[BLYP] cubic MgNiCr4O8 [F-43m, No. 216]: density of states within about 0.4 eV of the Fermi energy = 0.590 states/eV per atom, spin polarization near the Fermi level = 14.27 %, largest atomic spin magnetic moment = 2.330 μB
[DFT (PBEsol)] HfTiGe2 [Amm2]: volume = 16.9 Å³ per atom
[PET-OMAD-S+D3(BJ) (machine-learned potential)] rhombohedral In3Al4P3As4 [R3m, No. 160], (0001)-plane biaxial strain: +0.8%: volume = 23.5 Å³ per atom
[rigid-ion Morse (force field)] orthorhombic Ba2SnTiO6 [Amm2, No. 38], uniaxial strain ε = +1% along [001] (remark: doubtful): E_strain = 0.973 meV per atom, tension-positive uniaxial stress = 2.307 GPa
[rVV10] PbSe [Cmcm]: volume = 29.9 Å³ per atom [observed: PbSe (Fm-3m): volume = 28.67 Å³/atom (298 K, diffraction)]
[PET-MAD-S 1.6 (machine-learned potential)] trigonal GaAlN2 [P3m1, No. 156]: bulk modulus = 195 GPa
[DFT (PBE)] Ta2NbMoCo8 [P3m1]: net spin moment = 0.47 μB/atom
[MS2] monoclinic Al8P3As5 [Pm, No. 6]: harmonic average of the effective mass of holes over crystal directions = 0.340 m_0
[DFT (PBE)] HfZrNbN3 [Imm2], +1.5% biaxial strain in the (100) plane: longest center-to-vertex distance in the Zr coordination polyhedron = 2.323 Å, strain along the (100) plane normal = -1.050 %
[SevenNet-0 (machine-learned potential)] monoclinic Sc3InN4 [C2/m, No. 12], (001)-plane biaxial strain: -0.5%: volume = 11.7 Å³ per atom
[rSCAN] TiSTe, sheet, uniaxial strain ε_yy = +0.75%, y in-plane and ⊥ shortest lattice vector: work function φ = 5.17 eV
[optB88-vdW] tetragonal CaSrHf2O6 [P4/mmm, No. 123]: volume = 13.7 Å³ per atom
[DFT (PBE)] monoclinic MnFe2Co [P2/m, No. 10], (001)-plane biaxial strain: -1%: net spin moment = 1.97 μB/atom
[r2SCAN+D3(BJ)] monoclinic Cd2SnZnO4 [Pm, No. 6], (001)-plane biaxial strain: -1.2%: longest center-to-vertex distance in the Zn coordination polyhedron = 2.013 Å, strain along the (001) plane normal = 1.658 %
[DFT-LDA] tetragonal MnFeCo3Ni3 [P-4m2, No. 115] (remark: doubtful: it includes the strain energy of another functional's geometry): formation energy from the elements = 0.07 eV/atom
[PET-OMat-S (machine-learned potential)] SnSi2O6 [C2]: volume = 14.9 Å³ per atom
[CHGNet 0.3.0 (machine-learned potential)] rhombohedral HfVO4 [R-3m, No. 166] (remark: without LO-TO splitting): highest-frequency Γ mode without LO–TO splitting = 603 cm-1
[DFT (PBE)] Pb2SSe, sheet, under an in-plane biaxial strain of +1% (remark: doubtful): conduction band minimum below the vacuum level = 3.04 eV
[GFN1-xTB (tight binding)] tungsten disulphide (WS2), sheet, under an in-plane biaxial strain of -2% (remark: without LO-TO splitting): highest-frequency Γ mode without LO–TO splitting = 462 cm-1
[DFT-LDA] orthorhombic ZrGe2SiO8 [Cmm2, No. 35]: Voigt–Reuss–Hill shear modulus = 131.5 GPa, Hill-averaged Young's modulus = 336.1 GPa
[WC] rhombohedral aluminium carbide: calculated E_g (direct) = 1.949 eV
[MS2] TaAlCo6 [P-6m2] (remark: doubtful: it includes the strain energy of another functional's geometry): formation energy from the elements = -0.20 eV/atom
[DFT (PBE)] cubic calcium difluoride: volume = 14.0 Å³ per atom [observed: volume = 13.59 Å³/atom (298 K, diffraction)]
[r2SCAN meta-GGA] trigonal CdZnTe2 [P3m1, No. 156]: calculated E_gap = 1.22 eV
[PET-OMat-S (machine-learned potential)] MgHgSeTe [P3m1]: volume = 31.9 Å³ per atom
[DFT (PBEsol)] cubic Mg3ZnO4 [Pm-3m, No. 221]: static dielectric constant = 12.7
[HSE06@PBE] monoclinic HfO2 [P21/c], -1% biaxial strain in the (001) plane: calculated E_g (direct) = 5.961 eV [observed: unstrained HfO2 (monoclinic, P21/c): smallest direct gap = 5.61 eV (powder, 300 K, diffuse reflectance)]
[SevenNet-l3i5 (machine-learned potential)] trigonal Cr3NiAs4 [P-3m1, No. 164]: formation energy from the elements = -0.23 eV/atom
[DFT (PBEsol)] trigonal InGaBi2 [P3m1, No. 156] (remark: without LO-TO splitting): highest-frequency Γ mode without LO–TO splitting = 174 cm-1
[SevenNet-l3i5 (machine-learned potential)] CoAgSb4 [P21/c]: formation energy from the elements = -0.06 eV/atom
[MACE-MPA-0 (machine-learned potential)] TaSi2C3 [P3m1]: bulk modulus = 180 GPa
[DFT (PBE)] rhombohedral CaZnF2I2 [R-3m, No. 166]: ρ = 3.155 g/cm³, mean nearest-neighbour (NN) spacing = 2.262 Å, lattice parameter a = 5.996 Å, unit-cell edge length c = 20.14 Å, average of the 2 shortest interatomic distances from the Zn site = 2.442 Å